Simulation summary

DFT-PBE predicts that Pt3NiSi4 [Pmc21, no. 26] (+1.5% (001) biaxial strain) has an average volume per atom of 14.8 Å3/atom.
HSE06@PBE gives Sn3SiGe5C9 [P31m, no. 157] (-1% (0001) biaxial strain) a computed band gap of 1.90 eV.
DFT-PBE predicts that cubic zirconium dioxide [Fm-3m, no. 225] (remark: doubtful: it includes the strain energy of another functional's geometry) has a structural energy difference relative to the P21/c form of 70.04 meV per atom.
DFT-PBE gives ordered Sn0.5Ge0.5 [P63/mmc, no. 194] an average volume per atom of 25.0 Å3/atom.
GFN1-xTB (tight binding) predicts that carbon (C) [Fmmm, no. 69] (under uniaxial strain of +2% in the [100] direction) (remark: without LO-TO splitting) has a maximum zone-center phonon frequency (no LO-TO splitting) of 1471 cm⁻¹. Experimentally, C (Fmmm) has a highest zone-centre phonon of 1584 cm⁻¹ (nanostructure, Raman).
PBEsol+U predicts that VAlSe3 [R32, no. 155] has a D(E) averaged from about 0.2 eV below to about 0.2 eV above EF of 0.063 states/eV per atom, a near-EF spin polarization of 65.73 % and a highest spin moment of any atom of 2.036 μB.
DFT-PBE gives YGaO3 [P63/mmc] an E_form of -2.73 eV/atom.
DFT-r2SCAN gives FeCoTe2 [Imm2] (remark: doubtful: it includes the strain energy of another functional's geometry) an E_form of 0.11 eV/atom.